chalcopyrite CdGeP2 (space group I-42d, no. 122), start: r²SCAN by G0W0 from r2SCAN -> least direct gap by G0W0 from r2SCAN 1.86 eV, excess of the least direct gap over the band gap by G0W0 from r2SCAN 0.00 eV; vs experimental value: band gap 1.72 eV
AuScS2 (gold scandium sulfide) (space group R-3m, no. 166), start: r²SCAN by G0W0 from r2SCAN -> least direct gap by G0W0 from r2SCAN 3.46 eV, excess of the least direct gap over the band gap by G0W0 from r2SCAN 0.89 eV
HfO5Te (space group C2/c, no. 15), start: r²SCAN by G0W0 from r2SCAN -> least direct gap by G0W0 from r2SCAN 4.87 eV, excess of the least direct gap over the band gap by G0W0 from r2SCAN 0.14 eV
Zn2TaN3 (zinc tantalum nitride) (space group Cmc21, no. 36), start: r²SCAN by G0W0 from r2SCAN -> least direct gap by G0W0 from r2SCAN 3.87 eV, excess of the least direct gap over the band gap by G0W0 from r2SCAN 0.23 eV